[r2SCAN+D4] MgSe (magnesium selenide) (space group R3m): theoretical band gap = 3.38 eV; vs experiment: MgSe (zinc blende, F-43m): band gap 4.05 eV (300 K)
[PW91] Pd2GeSi (space group P21/m), +2.25% uniaxial strain along [010]: density of states within about 0.2 eV of the Fermi level = 0.273 states/eV per atom
[DFT-PBE] ordered Hf₀.₅Zr₀.₅O₂ (space group P4̄m2): theoretical band gap = 4.29 eV
[DFT-PBE] Pb₂HfSnO₆ (lead hafnium tin oxide) (space group Pmm2): energy of formation = -1.92 eV/atom
[MACE-MPA-0 (machine-learned potential)] rock-salt KF, +1.6% biaxial strain in the (001) plane: volume = 20.4 Å³/atom; vs experiment: unstrained KF (Fm-3m): volume 19.11 Å³/atom (diffraction)
[DFT-PBE] W₂VCrN₄ (tungsten vanadium chromium nitride) (space group Pmm2), -1% uniaxial strain along [100]: lattice constant a = 2.777 Å, lattice constant b = 11.11 Å, lattice constant c = 4.851 Å, density = 11.69 g/cm³, mean distance to the nearest neighbour = 2.107 Å, shortest distance from N to its first shell of neighbours = 2.073 Å
[DFT-r2SCAN] Rb₂MoO₄ (rubidium molybdenum oxide) (space group Fd3̄m) (remark: doubtful): mean electron mass = 3.61 m_e
[DFT-PBEsol] ZrNbSi₂ (zirconium niobium silicide) (space group Pmmm), at 5 GPa: longest distance from Zr to its first shell of neighbours = 2.969 Å, change in volume = -3.280 %
[DFT-PBE] Sr2BiNbO6 (space group Pmm2): mean electron mass = 1.79 m_e
[PET-OMat-S (machine-learned potential)] CdGeNSb (space group P3m1): elastic constant C44 = 10.56 GPa, Poisson's ratio (Hill average) = 0.326, longitudinal speed of sound in a polycrystal = 3.768 km/s, transverse speed of sound in a polycrystal = 1.917 km/s, elastic Debye temperature = 225.2 K
[DFT-PBE] TlCl (thallium chloride) (space group Fm3̄m), +1.5% uniaxial strain along [001] (remark: without LO-TO splitting): top optical phonon = 63 cm-1; vs experiment: unstrained TlCl (Pm-3m): zone-centre TO phonon 63 cm⁻¹ (infrared reflectivity oscillator fit)
[DFT-PBE] Ti2YScO6 (space group P3m1), at 4.5 GPa: volume = 11.1 Å³/atom
[DFT-r2SCAN] B1 GaAs: volume = 18.9 Å³/atom; vs experiment: GaAs (F-43m): volume 22.59 Å³/atom (diffraction)
[DFT-PBE] SrYGaO₄ (strontium yttrium gallium oxide) (space group I4mm), at 4 GPa: mean electron mass = 0.58 m_e
[DFT-r2SCAN] Hf₂N₂Se (space group P3̄m1): bulk modulus = 172 GPa
[CHGNet 0.3.0 (machine-learned potential)] chalcopyrite ZnSiAs2 (space group I-42d): volume = 22.3 Å³/atom
[LDA (VWN)] LuSmIn₂ intermetallic (space group Fm3̄m) (remark: not the ground state): net moment = 1.50 μB/atom
[MACE-MPA-0 (machine-learned potential)] HgTe (space group P3221), at 2 GPa: volume = 31.0 Å³/atom; vs experiment: HgTe (F-43m) at ambient pressure: volume 34.01 Å³/atom (diffraction)
[DFT-PBEsol] CuAu-I ordered In₀.₅Ga₀.₅As: elastic constant C44 = 42.63 GPa
[DFT-PBE] L11 CoPt (space group R-3m): density of states within about 0.2 eV of the Fermi level = 1.019 states/eV per atom, mean Fermi velocity = 4.052 10⁵ m/s, spin polarisation near the Fermi level = -64.65 %, largest spin moment on one atom = 1.943 μB; vs experiment: CoPt (P4/mmm): ordered moment 1.7 μB (powder, for Co, neutron diffraction)
[DFT-PBE] NbMoPt₄Si₆ (niobium molybdenum platinum silicide) (space group Pm), -1% uniaxial strain along [010]: density of states within about 0.4 eV of the Fermi level = 0.234 states/eV per atom, energy relative to the unstrained cell = 0.912 meV/atom, uniaxial stress, positive in tension = -1.931 GPa
[WC] PdCu₇In₄ intermetallic (space group P3̄m1), +1% uniaxial strain along [11-20]: density of states within about 0.4 eV of the Fermi level = 0.230 states/eV per atom
[PET-OMat-S (machine-learned potential)] CaTiMn4Si4 (space group C2/m) (remark: without LO-TO splitting): top optical phonon = 460 cm-1
[MACE-MPA-0 (machine-learned potential)] Ba2TiTaO6 (space group P4/mmm): shear modulus (Hill average) = 86.65 GPa, Young's modulus (Hill average) = 216.9 GPa, elastic constant C11 = 292.2 GPa, elastic constant C12 = 99.24 GPa, elastic constant C13 = 87.53 GPa, elastic constant C33 = 199.8 GPa